La3Li2Sr in P4/mmm by PBEsol -> electronic DOS in a window of about ±0.4 eV centered on the Fermi energy 1.508 states/eV per atom
(100) O3TiZn surface in P-1, 9.9 Å thick by optB86b-vdW -> IP 6.59 eV
(001) Pt3Ti2 surface in Cmcm, 6.9 Å thick by r2SCAN+SOC -> electron work function 4.47 eV
LiLuSSe in P1 by PET-MAD-S 1.6 (machine-learned potential) -> formation energy -2.02 eV per atom
(10-10) BaCoO8V2 surface in P-3, 8.9 Å thick by PBEsol -> electronic DOS in a window of about ±0.2 eV centered on the Fermi energy 0.424 states/eV per atom, spin polarisation near the Fermi level -99.45 %, highest spin magnetic moment among all atomic sites 0.670 Bohr magnetons
Ca3Zn2Ge4 in C2/m, (010) surface, 6.3 Å film by r2SCAN -> electron work function 3.70 eV
AsLa2Te in R3m, bromine-on-tellurium substitution, site fraction 1/13 by PET-MAD-S 1.6 (machine-learned potential) -> substitutional energy 0.08 eV
(110) ordered AgCl0.5Br0.5 surface in I-42d, 8.5 Å thick by HSEsol (remark: doubtful: it includes the strain energy of another functional's geometry) -> surface energy γ 0.14 J/m^2
Cd2Hg2S5Zn in Cm by HSE06 -> a 13.60 Å, cell length b 4.096 Å, c lattice constant 10.06 Å, density ρ 5.785 g/cc, ⟨d_NN⟩ 2.473 Å, β (conventional cell) 119.3 °
stishovite (O2Si) in P4_2/mnm by GW (G0W0 from HSE06) -> computed energy band gap 9.09 eV; vs lab value: optical gap 8.75 eV (single crystal, 290 K, optical absorption threshold)
TaNb2W2Si10 in Fmmm, (010) surface, 8.0 Å film by vdW-DF2 (remark: doubtful: it includes the strain energy of another functional's geometry) -> surface energy γ 1.59 J/m^2
(010) Cd2Cs2Po2S surface in C2/m, 11.8 Å thick by HSE06 -> computed minimum direct band gap 2.092 eV
(110) orthorhombic Cd2O4Sn surface, 9.7 Å thick by HSE06 -> IP 5.82 eV
(110) CuSc2Y surface in Cmcm, 8.5 Å thick by HSE06 -> electronic DOS in a window of about ±0.2 eV centered on the Fermi energy 0.849 states/eV per atom
BaO7Sb2Sr in Amm2 by AM05 (remark: doubtful: it includes the strain energy of another functional's geometry) -> ΔH_mix relative to Sr2Sb2O7 (Cmcm) and Ba2Sb2O7 (Cmcm) 4.707 meV atom⁻¹
Ag2SnGeBr6 in R3, I substituting for Br (site 1 of 2), 1 in 18 by PBEsol -> substitutional energy 0.25 eV